- Zn4S2SeTe (R3m): PET-OMat-S (machine-learned potential) (remark: without LO-TO splitting) maximum zone-center phonon frequency (no LO-TO splitting) 238 cm^-1
- TaMo₆ (Fmmm): EAM (force field) (remark: without LO-TO splitting) maximum zone-center phonon frequency (no LO-TO splitting) 281 cm^-1
- Mg₂HgZnS₄ (R3m): PET-OMat-S (machine-learned potential) (remark: without LO-TO splitting) maximum zone-center phonon frequency (no LO-TO splitting) 371 cm^-1
- Mo5Ni6Al (Immm): r2SCAN (remark: without LO-TO splitting) maximum zone-center phonon frequency (no LO-TO splitting) 337 cm^-1
- ZrB12 (Fm-3m): PET-OMat-S (machine-learned potential) (remark: without LO-TO splitting) maximum zone-center phonon frequency (no LO-TO splitting) 1109 cm^-1; vs observed: highest zone-centre phonon 1090 cm⁻¹ (single crystal, polarised Raman scattering)
- NiZrO₃ (R3̄): PBEsol (remark: without LO-TO splitting) maximum zone-center phonon frequency (no LO-TO splitting) 638 cm^-1
- Zn₂PbSe₄ (I4̄2m): PBEsol (remark: without LO-TO splitting) maximum zone-center phonon frequency (no LO-TO splitting) 216 cm^-1
- CsSbTe₂ (R3m): PET-OMat-S (machine-learned potential) (remark: without LO-TO splitting) maximum zone-center phonon frequency (no LO-TO splitting) 142 cm^-1
- Hg₂MgSSe₂ (P3̄m1): PBEsol (remark: without LO-TO splitting) maximum zone-center phonon frequency (no LO-TO splitting) 252 cm^-1
- MgCd2SeTe2 (Immm): r2SCAN (remark: without LO-TO splitting) maximum zone-center phonon frequency (no LO-TO splitting) 201 cm^-1
- HfPdCuIn (F-43m): PET-OMat-S (machine-learned potential) (remark: without LO-TO splitting) maximum zone-center phonon frequency (no LO-TO splitting) 153 cm^-1
- Y₂InC (P6₃/mmc): SevenNet-l3i5 (machine-learned potential) (remark: without LO-TO splitting) maximum zone-center phonon frequency (no LO-TO splitting) 383 cm^-1